LiO (lithium peroxide) (C2/m, No. 12); HISS; theoretical E_g (direct) 6.678 eV; vs lab value: LiO (P63/mmc): optical gap = 3.0 eV (powder, 295 K, UV/Vis diffuse reflectance)
InBAl3N5 (R3m, No. 160); optB88-vdW; theoretical E_g (direct) 1.266 eV
SrPdH6 (R-3m, No. 166); hybrid DFT (HSE06); theoretical E_g (direct) 3.478 eV
Al2WO6 (P-31m, No. 162), -3.6% biaxial strain in the (0001) plane; r2SCAN+D3(BJ)-ATM; theoretical E_g (direct) 3.483 eV
trirutile MgBi2O6, +1% biaxial strain in the (001) plane; hybrid DFT (HSE06); theoretical E_g (direct) 1.180 eV; strain energy 1.739 meV/atom; ⟨σ_∥⟩ (tension positive) 2.214 GPa; vs lab value: unstrained MgBi2O6 (P42/mnm): band gap = 1.8 eV (powder, optical band gap)
Sr3Al2As3P (C2, No. 5), +2.4% uniaxial strain along [100], other dimensions held; DFT (r2SCAN); theoretical E_g (direct) 1.588 eV
InGaAl4P2As4 (Cm, No. 8), +1% biaxial strain in the (100) plane; LC-ωPBE; theoretical E_g (direct) 6.897 eV
YInAl2N4 (I-4, No. 82), +3% biaxial strain in the (001) plane; B3PW91; theoretical E_g (direct) 3.426 eV; strain energy 8.417 meV/atom; ⟨σ_∥⟩ (tension positive) 3.157 GPa